First-principles data

PBE+D3(BJ) predicts that ordered Hf0.75Ti0.25Te2 in #10 (under biaxial strain of +0.75% in the (001) plane) has an a-axis lattice constant of 6.710 Å, a length of lattice vector b of 3.864 Å, a c-axis lattice parameter of 12.91 Å, a density ρ of 7.957 g/cm^3, a mean nearest-neighbour distance of 2.833 Å and a smallest first-neighbour distance of titanium of 2.787 Å.
PBE gives Na2Bi2SO3 in Imm2 (at 4 GPa) an a-axis lattice constant of 4.649 Å, a length of lattice vector b of 4.732 Å, a c-axis lattice parameter of 13.78 Å, a density ρ of 5.958 g/cm^3, a mean nearest-neighbour distance of 2.347 Å and a longest center-to-vertex distance in the Bi coordination polyhedron of 2.371 Å.
r2SCAN gives HfTi3O8 in Cmmm (-3% biaxial strain in the (100) plane) an a-axis lattice constant of 6.639 Å, a length of lattice vector b of 6.404 Å, a c-axis lattice parameter of 5.879 Å, a density ρ of 5.980 g/cm^3, a mean nearest-neighbour distance of 1.933 Å and a smallest first-neighbour distance of titanium of 1.917 Å.
PBEsol predicts that ordered Sn0.5Si0.5O2 in #65 has an a-axis lattice constant of 6.275 Å, a length of lattice vector b of 6.437 Å, a c-axis lattice parameter of 2.956 Å, a density ρ of 5.862 g/cm^3 and a mean nearest-neighbour distance of 1.839 Å.
PBE predicts that Sr2TlAsI2 in P-6m2 (+0.75% biaxial strain in the (0001) plane) has an a-axis lattice constant of 4.601 Å, a c-axis lattice parameter of 12.92 Å, a density ρ of 4.968 g/cm^3, a mean nearest-neighbour distance of 3.354 Å, a smallest first-neighbour distance of strontium of 3.162 Å and a longest center-to-vertex distance in the Sr coordination polyhedron of 3.575 Å.
PBE predicts that Pt6ZnSn in P4/mmm (-2.4% uniaxial strain along [001]) has an a-axis lattice constant of 5.703 Å, a c-axis lattice parameter of 3.901 Å, a density ρ of 17.73 g/cm^3, a mean nearest-neighbour distance of 2.790 Å, a smallest first-neighbour distance of tin of 2.837 Å and a longest center-to-vertex distance in the Sn coordination polyhedron of 2.851 Å.
Experimentally, unstrained Sr2Cu3O4Br2 (I4/mmm) has a = 5.489, c = 13.306 Å (diffraction). PBEsol gives Sr2Cu3O4Br2 in #139 (ε_[001] = +0.5%, uniaxial) an a-axis lattice constant of 5.446 Å, a c-axis lattice parameter of 13.43 Å, a density ρ of 4.917 g/cm^3, a mean nearest-neighbour distance of 2.273 Å, a smallest first-neighbour distance of strontium of 2.604 Å and a longest center-to-vertex distance in the Sr coordination polyhedron of 2.604 Å.
Experiment gives InPS4 (I-4) a = 5.6 Å (tetragonal) and a density of 3.16 g/cm³ (tetragonal). r2SCAN predicts that InPS4 in #82 has an a-axis lattice constant of 5.753 Å, a c-axis lattice parameter of 9.046 Å, a density ρ of 3.039 g/cm^3, a mean nearest-neighbour distance of 2.124 Å, a smallest first-neighbour distance of sulfur of 2.049 Å and a longest center-to-vertex distance in the S coordination polyhedron of 2.049 Å.